Computed values

LDA gives rhombohedral PbTiO3 [R3m] (ε_[0001] = +2%, uniaxial) a calculated smallest direct gap of 2.283 eV.
HSE06@PBE predicts that rhombohedral SbI3 [R-3] has a calculated smallest direct gap of 2.587 eV. Experimentally, SbI3 (R-3) has a band gap of 2.2 eV.
PBE gives w-BN [P63mc] (ε_[11-20] = +1.5%, uniaxial) a calculated smallest direct gap of 8.112 eV. Measurements on BN (hexagonal (layered), P63/mmc) find a smallest direct gap of 6.42 eV (film, 300 K, photocurrent excitation spectroscopy).
HSE06 predicts that CdZnO2 [Cmmm] has a calculated smallest direct gap of 1.566 eV.
HSE06@PBE gives monoclinic TaNbO5 [C2/m] (ε_[010] = -3.6%, uniaxial) a calculated smallest direct gap of 4.355 eV.
GW (G0W0@LDA) predicts that cubic AlP has a calculated smallest direct gap of 3.992 eV. Experiment gives AlP (F-43m) a smallest direct gap of 3.6 eV (cubic, 4.2 K, at Γ point).
PBEsol predicts that sinoite (Si2N2O) ((001)-plane biaxial strain: +3%, cell clamped out of plane) has a calculated smallest direct gap of 4.441 eV.
GW (G0W0@PBE) predicts that double perovskite Cs2NaInCl6 has a calculated smallest direct gap of 5.727 eV. Measurements on it find an optical gap of 4.9 eV (powder, UV-vis absorption).
PBE0@PBE predicts that tetragonal BaPbSn2O6 [P4/mmm] has a calculated smallest direct gap of 3.766 eV.
HSE06@PBE gives trigonal W2S3Se [P3m1] a calculated smallest direct gap of 2.004 eV.
PBEsol predicts that defect chalcopyrite ZnGa2Se4 (shear strain of +2.25% between the [110] and [001] directions) has a calculated smallest direct gap of 1.383 eV. Measurements on unstrained ZnGa2Se4 (defect chalcopyrite, I-4) find a band gap of 2.2 eV (298 K, approximate).
PBE0@PBE predicts that tetragonal La2PbS4 [I-42d] (ε_biax = -1.6% in the (110) plane) has a calculated smallest direct gap of 4.030 eV.
HSEsol predicts that rhombohedral ScBi3O6 [R3] has a calculated smallest direct gap of 3.287 eV.
PBE predicts that rhombohedral Al2PAs [R3m] (ε_biax = +3% in the (0001) plane) has a calculated smallest direct gap of 1.652 eV.
LDA predicts that trigonal Sc2Ge2Se5 [P-3m1] has a calculated smallest direct gap of 0.717 eV.
HSE06@PBE gives trigonal Ba2MgF6 [P-3m1] a calculated smallest direct gap of 7.574 eV.
PBEsol predicts that monoclinic KH2PO3S [Cm] (ε_biax = +1% in the (100) plane) has a calculated smallest direct gap of 4.651 eV.
GW (G0W0@PBE) gives Ga3AlPAs3 [Amm2] a calculated smallest direct gap of 1.425 eV.
PBEsol predicts that SnSi5C6 [P3m1] (at 6 GPa) has a calculated smallest direct gap of 2.240 eV.
HSE06@PBE gives a free-standing 2D crystal of HfSn2SSe5 a calculated smallest direct gap of 1.498 eV.
PBEsol predicts that tetragonal TaVO5 [I4mm] (remark: doubtful: the gap is so narrow that the bands may be crossed or inverted) has a calculated smallest direct gap of 0.103 eV.
PBEsol predicts that tetragonal PbSi2N4 [I-42d] has a calculated smallest direct gap of 1.014 eV.
r2SCAN+rVV10 predicts that trigonal Pb2MgS2Se [P-3m1] (ε_biax = +1% in the (0001) plane) has a calculated smallest direct gap of 1.121 eV.
HSE06 gives orthorhombic PbTiO2S [Pmm2] (at 3 GPa) a calculated smallest direct gap of 1.246 eV.
HSE06@PBE predicts that rhombohedral LiSbO2 [R-3m] has a calculated smallest direct gap of 2.175 eV.
revPBE gives baddeleyite TiO2 (ε_biax = -1.5% in the (010) plane) a calculated smallest direct gap of 2.292 eV. Experiment gives unstrained TiO2 (anatase, I41/amd) a smallest direct gap of 3.5 eV.
PBEsol predicts that rhombohedral Cu2O [R-3m] has a calculated smallest direct gap of 1.143 eV. Measurements on Cu2O (cuprite, Pn-3m) find a band gap of 2.1 eV.
PBE predicts that ScAlO3 [R-3c] has a calculated smallest direct gap of 3.913 eV.
r2SCANh predicts that trigonal GaAl2Sb2As [P3m1] has a calculated smallest direct gap of 0.385 eV.
PBE0@PBE predicts that monoclinic SnCSi2O8 [C2] (at 6 GPa) has a calculated smallest direct gap of 5.628 eV.
PBEsol gives zinc-blende ZnS [F-43m] a calculated smallest direct gap of 2.084 eV. When ZnS (F-43m) is measured, the band gap is 3.7 eV (zincblende, 300 K).
PBE+D3(BJ) predicts that Bi2Sb2Se3Te3 [R3m] (-2% biaxial strain in the (0001) plane) has a calculated smallest direct gap of 0.267 eV.